DFT results

MnFeC2O6 (R-3), -1.5% biaxial strain in the (0001) plane
functional: PBE
magnetization M: 0.10 μB/atom

Rb4AgInH8 (Cmmm)
functional: PBE
calculated energy gap: 0.00 eV

ordered Sn0.5Ge0.5O2 (P21/c)
functional: PBE0@PBE
calculated min. direct gap: 3.162 eV

Pb2SrF6 (I4/mmm)
functional: r2SCAN+rVV10
harmonic mean of the directional hole effective masses: 1.723 m₀

L12 AuCu3 (Pm-3m)
functional: PET-OMAD-S (machine-learned potential)
arithmetic mean of the Voigt and Reuss shear moduli: 48.43 GPa
Young's modulus E in the Hill approximation: 131.3 GPa
elastic stiffness c11: 191.4 GPa
elastic stiffness c12: 131.0 GPa
elastic stiffness c44: 66.40 GPa
experiment: C11 190.7 GPa (single crystal), C12 138.3 GPa (single crystal), C44 66.3 GPa (fcc, single crystal, ordered); AuCu3 (fcc, Fm-3m): Young's modulus 114.74 GPa (polycrystal)

TiSi2N4 (R3m)
functional: GFN1-xTB (tight binding)
cell volume per atom: 8.9 Å³/atom

Ta2Co2O6F (Fd-3m)
functional: r2SCAN
magnetization M: 0.48 μB/atom

ordered Zr0.25Ti0.75Si2 (Amm2), -0.8% uniaxial strain along [010]
functional: r2SCAN
length of lattice vector a: 7.190 Å
cell length b: 3.545 Å
cell length c: 13.94 Å
density: 4.293 g/cm3
mean nearest-neighbour (NN) spacing: 2.498 Å
shortest Ti nearest-neighbour distance: 2.579 Å

SrAg4CaO4 (C2)
functional: PBE
ΔHf: -1.17 eV per atom

RuNiSi (F-43m)
functional: PBEsol
elastic stiffness c11: 220.7 GPa
elastic stiffness c12: 208.5 GPa
elastic stiffness c44: -2.93 GPa

Ti3CrMo2N6 (P-6), +0.75% biaxial strain in the (0001) plane
functional: SevenNet-0 (machine-learned potential)
energy difference ΔE with respect to the unstrained lattice: 1.210 meV/atom
average in-plane stress (σxx + σyy)/2 (tensile > 0): 2.489 GPa

Al3PAs2 (I-4m2), +3.6% uniaxial strain along [001]
functional: GW (G0W0 from PBE)
calculated energy gap: 2.01 eV

CdSn3O4 (P4mm)
functional: rev-vdW-DF2
me*: 0.94 m₀

NbAl (P-6m2)
functional: PW91
mean density of states in a window of roughly ±0.2 eV centred on EF: 0.697 states/eV per atom
average Fermi velocity: 4.781 10⁵ m/s

CGeSi4 (Imm2), +3% uniaxial strain along [100]
functional: GFN1-xTB (tight binding)
cell volume per atom: 18.3 Å³/atom

Mg2TiSiO6 (R3), +1% uniaxial strain along [0001]
functional: PBE
energy difference ΔE with respect to the unstrained lattice: 0.769 meV/atom
uniaxial stress σ (positive in tension): 2.552 GPa

Zn4GeSiO8 (I-4)
functional: PBE
length of lattice vector a: 7.169 Å
cell length c: 6.626 Å
density: 4.780 g/cm3
mean nearest-neighbour (NN) spacing: 1.792 Å
shortest Ge nearest-neighbour distance: 1.778 Å
maximum first-shell Ge–neighbour separation r_max: 1.778 Å

Ge2V2Te5 (P-3m1), +3% shear strain between [1-100] and [11-20]
functional: rVV10
magnetization M: 0.45 μB/atom

W2Mo2STe7, two-dimensional crystal
functional: rev-vdW-DF2
length of lattice vector a: 3.423 Å
cell length b: 6.295 Å
mean nearest-neighbour (NN) spacing: 2.672 Å
geometric thickness (center to center of the outermost atoms): 11.00 Å

rutile NiF2 (P42/mnm)
functional: LDA+U
calculated min. direct gap: 4.935 eV
experiment: band gap 9.0 eV

SnSi5C2Ge4 (Cm), +1.6% uniaxial strain along [100]
functional: LDA
mean density of states in a window of roughly ±0.4 eV centred on EF: 0.066 states/eV per atom
energy difference ΔE with respect to the unstrained lattice: 2.084 meV/atom
uniaxial stress σ (positive in tension): 2.359 GPa

Mg2PBr (P3m1)
functional: PBE+D3+SOC
me*: 0.20 m₀

CsCl (Pm-3m)
functional: PBE
remark: without LO-TO splitting
highest-frequency Γ mode without LO–TO splitting: 75 cm^-1
experiment: CsCl (Pm-3m): highest zone-centre phonon 101 cm⁻¹ (film, far-infrared transmission)

V6PbGe (P-6m2)
functional: PET-OMAD-S (machine-learned potential)
cell volume per atom: 14.3 Å³/atom

cristobalite-type BPO4
functional: PBE+D3(BJ)
me*: 0.58 m₀

SnAl2ZrO6 (R32), at 4.5 GPa
functional: PET-OMat-S (machine-learned potential)
cell volume per atom: 10.4 Å³/atom

pyrophanite (MnTiO3)
functional: HSE03
calculated energy gap: 3.10 eV

O3-NaCoO2 (R-3m), +0.8% uniaxial strain along [1-100]
functional: r2SCAN
uniaxial stress σ (positive in tension): 2.504 GPa

AlB2-type NbB2 (P6/mmm)
functional: PBEsol
remark: without LO-TO splitting
highest-frequency Γ mode without LO–TO splitting: 808 cm^-1

ScAlN2 (R-3m)
functional: PBEsol
remark: without LO-TO splitting
highest-frequency Γ mode without LO–TO splitting: 739 cm^-1

TaNbCN (P63mc)
functional: vdW-DF-C09
ΔHf: -1.12 eV per atom

RbYCr2O6 (P4/mmm), -1.2% uniaxial strain along [100]
functional: RPBE
magnetization M: 0.40 μB/atom